First-principles data

crystal, symmetry, system, measured, method, remark, result
La2LuAlO6, P-6m2, -, -, HSE06@PBE, -, computed band gap 4.9 eV
ordered Ga0.5In0.5N, P-4m2, pressure: 1.5 GPa, -, r2SCAN meta-GGA, -, length of lattice vector a 3.330 Å; cell parameter along the c axis 4.779 Å; density ρ 6.662 g/cm³; nearest-neighbor distance averaged over all atoms 2.010 Å; average nearest-neighbor distance at the 4-coordinate N site 2.052 Å
Cu2ZnSnS4, I-4, +1.6% (001) biaxial strain, "unstrained Cu2ZnSnS4 (I-4): volume = 20.02 Å³/atom (293 K, diffraction)", MACE-MPA-0 (machine-learned potential), -, V/N 21 Å3/atom
SrPbZr2O6, P4/mmm, -, -, GGA-PBE, -, V/N 15 Å3/atom
InGa2Al3P6, Pm, +1% (010) biaxial strain, -, GGA-PBEsol, doubtful, CBM effective mass 0.39 mₑ
VMo3N4, P-3m1, -, -, LAK, -, V/N 10 Å3/atom
MgZn2O3, Cm, -0.8% biaxial strain in the (001) plane, -, rigid-ion Morse (force field), -, V/N 12 Å3/atom
Cs2VPbCl6, Fm-3m, -, -, GGA-PBEsol, -, net magnetic moment μ 0.3 μB per atom